Calculated properties

When GaP (F-43m) is measured, the smallest direct gap is 2.78 eV (E0 end point of the alloy series). According to GW (G0W0 from PBEsol), gallium phosphide (GaP) has a calculated minimum direct energy gap of 2.377 eV.